Computed values

KP2 in Fd-3m, cubic by DFT (PBEsol) (remark: doubtful) → E_form 0.0 eV/atom
Ni3CuIn2 in P-6m2, hexagonal by DFT-LDA → E_form 0.0 eV/atom
PdS2 in P63/mmc, hexagonal by DFT-LDA → E_form -0.1 eV/atom; vs observed: PdS2 (Pbca): formation enthalpy -81 kJ/mol (298 K, thermochemical tables)
CO2 in Fd-3m, cubic by DFT-LDA (remark: doubtful) → E_form -0.6 eV/atom
ZrMoSe4 in P-6m2, hexagonal by rev-vdW-DF2 → E_form -0.9 eV/atom
SnCO4 in C2/m, monoclinic by r2SCAN meta-GGA (remark: doubtful: it includes the strain energy of another functional's geometry) → E_form -1.1 eV/atom
Ba2NiCl4I2 in I4/mmm, tetragonal by MACE-MPA-0 (machine-learned potential) → E_form -1.7 eV/atom
Sb5Al2P2As5 in R3m by MACE-MPA-0 (machine-learned potential) → E_form 0.0 eV/atom